Calculated properties

Calculations on K2LaBiTe4 in P2/m with PET-MAD-S 1.6 (machine-learned potential) yield a bulk modulus K of 27 GPa.

With PET-OMat-S (machine-learned potential), we obtain for ZnCN2 in C2/m an atomic volume of 11.0 Å³ per atom. Measurements on ZnCN2 (I-42d) find a volume of 13.16 Å³/atom (293 K, diffraction).

With DFT-HSE06, we obtain for trigonal Ta2V2CN in P3m1, no. 156 (on the lattice of Ta2Nb2CN) an electronic DOS in a window of about ±0.2 eV centered on the Fermi energy of 0.419 states/eV per atom.

Calculations on cubic Au7Cu in Fm-3m, no. 225 with EAM (force field) yield a lowest q = 0 optical phonon frequency ν_opt (minus sign if imaginary) of 44.48 cm⁻¹.